Simulation summary

yttrium niobate (YNbO₄) in P4̄m2, #115 (at 8 GPa) was studied in PBEsol, where its mean atomic volume equals 11 Å³/atom. Measurements on YNbO4 (C2/c) at ambient pressure find a volume of 12.22 Å³/atom (diffraction).

Within PET-OMat-S+D3(BJ) (machine-learned potential), CsRbPb₂Cl₆ in P4/mmm, #123 (remark: without LO-TO splitting) is found to have a highest phonon wavenumber at q = 0 (without LO–TO splitting) of 251 cm-1.